GFN1-xTB (tight binding) run on trigonal GaAl2P3 [P3m1, trigonal] finished: average volume per atom = 21.8 Å³ per atom
optB88-vdW run on orthorhombic NbPt2 [Immm, orthorhombic] finished: average volume per atom = 16.2 Å³ per atom [lab value: volume = 15.60 Å³/atom (diffraction)]
WC run on rhombohedral Cd2Pd3Si [R-3m, rhombohedral] finished: average volume per atom = 16.2 Å³ per atom
LDA run on orthorhombic HfTi2N2 [Immm, orthorhombic] finished: average volume per atom = 11.8 Å³ per atom
r2SCAN run on tetragonal CdZn4SSe4 [I-4m2, tetragonal] finished: average volume per atom = 23.2 Å³ per atom
r²SCAN50+SOC run on GeSe2 [P41212] finished: average volume per atom = 27.1 Å³ per atom
r²SCAN+D3(BJ) run on trigonal ordered SnSe1.5Te0.5 [P3m1, trigonal] finished: average volume per atom = 27.8 Å³ per atom
r2SCAN run on MnP-type PdSi [Pnma, orthorhombic] finished: average volume per atom = 14.8 Å³ per atom [lab value: volume = 14.51 Å³/atom (diffraction)]
PET-MAD-S 1.6 (machine-learned potential) run on rhombohedral KNaO6At2 [R3, rhombohedral] finished: average volume per atom = 16.6 Å³ per atom
r²SCAN+SOC run on SrZnAsH [P3m1] finished: average volume per atom = 18.6 Å³ per atom
AM05 run on HfPd [Cmcm] finished: average volume per atom = 17.9 Å³ per atom
PET-OMAD-S+D3(BJ) (machine-learned potential) run on Ga5Al2PAs6 [R3m] finished: average volume per atom = 21.7 Å³ per atom
LDA run on cubic Cs2NaInBr6 [Fm-3m, cubic] finished: average volume per atom = 31.7 Å³ per atom
AM05 run on orthorhombic Ga2Te3 [Imm2, orthorhombic] finished: average volume per atom = 32.0 Å³ per atom
HSE06 run on cubic Hg3Cu [Pm-3m, cubic] finished: average volume per atom = 20.3 Å³ per atom
HSE06 run on triclinic ordered TaAs0.25P1.75 [P1, triclinic] finished: average volume per atom = 16.0 Å³ per atom